DFT results

formula	space group	case	lab value	method	remark	result
cesium triiodide (CsI3)	I4/mmm	-	-	DFT-LDA	-	density of states within about 0.2 eV of the Fermi level 1.112 states/eV per atom
LiTaO3	R-3c	-2% uniaxial strain along [0001]	-	DFT (PBEsol)	-	energy relative to the unstrained cell 2.992 meV/atom; uniaxial stress, positive in tension -4.488 GPa
zirconium disulfide (ZrS2)	-	two-dimensional crystal	-	DFT (r2SCAN)	-	lowest optical phonon at the zone centre (negative if imaginary) 157.3 cm⁻¹
CrTiRu2O8	P2/m	-	-	DFT (PBEsol)	doubtful	density of states within about 0.4 eV of the Fermi level 0.676 states/eV per atom
WMoS2Se2	P-6m2	+1% uniaxial strain along [1-100]	-	GFN1-xTB (tight binding)	without LO-TO splitting	highest zone-center phonon 433 cm⁻¹
rutile-type vanadium(II) fluoride	-	biaxially strained by +0.5% in the (001) plane	-	mBJ	-	magnetic moment 1.00 μB per atom
Ni7Ge2Si2	P3m1	at 6 GPa	-	DFT (PBEsol)	-	density of states within about 0.4 eV of the Fermi level 0.493 states/eV per atom
copper selenate (CuSeO4)	Cmcm	ε_[100] = +0.75%, uniaxial	-	DFT (PBEsol)	-	longest distance from O to its first shell of neighbours 1.703 Å; mean transverse strain -0.298 %
B3 aluminum antimonide	-	-	smallest direct gap 2.22 eV (single crystal, 300 K, p-type, electroreflectance)	hybrid DFT (HSE06)	-	theoretical smallest direct gap 2.345 eV
GeScSbTe4	I-4m2	-0.75% uniaxial strain along [001]	-	MACE-MPA-0 (machine-learned potential)	-	energy relative to the unstrained cell 0.420 meV/atom; uniaxial stress, positive in tension -0.587 GPa
AlInO3	R3c	-	-	PBE+D3	doubtful: it includes the strain energy of another functional's geometry	formation energy -2.27 eV per atom
TiSnNbTe6 (titanium tin niobium telluride)	Cm	-	-	rev-vdW-DF2	doubtful	density of states within about 0.2 eV of the Fermi level 0.429 states/eV per atom
MoReSe4 (molybdenum rhenium selenide)	P-6m2	-	-	r2SCAN+rVV10	-	density of states within about 0.2 eV of the Fermi level 0.390 states/eV per atom; spin polarisation near the Fermi level 61.97 %; largest spin moment on one atom 0.828 μB
CuAu-type InGaAs2	-	-	-	DFT (PBEsol)	-	lowest optical phonon at the zone centre (negative if imaginary) 57.11 cm⁻¹
C54 titanium disilicide	-	biaxially strained by -1% in the (001) plane	-	DFT (PBE)	-	longest distance from Si to its first shell of neighbours 2.773 Å; strain normal to the (001) plane 0.248 %
GeO2	P63/mmc	-	GeO2 (amorphous, vitreous): density 3.637 g/cm³ (298 K)	DFT (PBEsol)	-	density 2.699 g/cm³
HfZr3O8 (hafnium zirconium oxide)	C2/c	-	-	DFT (PBE)	doubtful	hole mass (harmonic mean over directions) 1.592 m_e
demicheleite-(Cl) (BiSCl)	Pnma	+1% biaxial strain in the (001) plane, other dimensions held	-	DFT (r2SCAN)	-	electron effective mass 0.68 electron masses
L10 TiGa	-	-	-	PET-OMAD-S (machine-learned potential)	-	elastic constant C44 99.81 GPa; Poisson's ratio (Hill average) 0.272; longitudinal speed of sound in a polycrystal 5.505 km/s; transverse speed of sound in a polycrystal 3.080 km/s; elastic Debye temperature 412.9 K
In3GaO6	R3	-	-	DFT (PBE)	-	volume 12.4 Å³ per atom
GaBNSb	R3m	-	-	DFT (PBEsol)	-	density 5.976 g/cm³; mean distance to the nearest neighbour 1.849 Å; lattice constant a 3.465 Å; lattice constant c 17.34 Å; mean distance from the Ga site to its 3 nearest neighbours 2.089 Å
NaYGe2O6	P4/mmm	-	-	PET-OMat-S (machine-learned potential)	-	volume 10.7 Å³ per atom
diindium pentatelluride (In2Te5)	I4/m	-	In2Te5 (phase not stated): formation enthalpy -45.8 kcal/mol, or -0.284 eV/atom (298 K)	DFT (PBEsol)	-	formation energy -0.20 eV per atom
Ba5EuGe6Si2	Cmmm	-	-	PBE+U	-	volume 30.6 Å³ per atom
Cd2Zn2Se3Te	Cm	-4.5% biaxial strain in the (001) plane	-	Stillinger-Weber (force field)	-	energy relative to the unstrained cell 39.18 meV/atom; mean in-plane stress, positive in tension -5.434 GPa
Ta2Br (tantalum bromide)	C2/m	-	-	DFT (PBEsol)	-	density of states within about 0.2 eV of the Fermi level 0.694 states/eV per atom; mean Fermi velocity 4.051 10⁵ m/s; shear modulus (Hill average) 61.17 GPa; Young's modulus (Hill average) 157.4 GPa; Poisson's ratio (Hill average) 0.287; longitudinal speed of sound in a polycrystal 3.944 km/s
AlN	F-43m	-	AlN (P63mc): volume 10.43 Å³/atom (diffraction)	DFT-LDA	-	volume 10.3 Å³ per atom
Ir-Ag-Cd-Al compound IrAgCd4Al2	R3m	-	-	DFT (PBE)	-	volume 20.5 Å³ per atom
InGa2P3 (indium gallium phosphide)	P3m1	-	-	DFT (PBE)	-	volume 22.7 Å³ per atom
CaPbPt3O8	R3m	+3% uniaxial strain along [11-20], other dimensions held	-	DFT-LDA	-	uniaxial stress, positive in tension 7.072 GPa
Zn4Se2STe	Pm	biaxially strained by -1.5% in the (010) plane	-	DFT (PBEsol)	-	lattice constant a 6.834 Å; lattice constant b 4.062 Å; lattice constant c 6.838 Å; density 5.368 g/cm³; mean distance to the nearest neighbour 2.390 Å; shortest distance from S to its first shell of neighbours 2.308 Å
Ni-Pt compound NiPt	P2	ε_[001] = +0.8%, uniaxial	-	MEAM (force field)	-	energy relative to the unstrained cell 0.559 meV/atom; uniaxial stress, positive in tension 1.704 GPa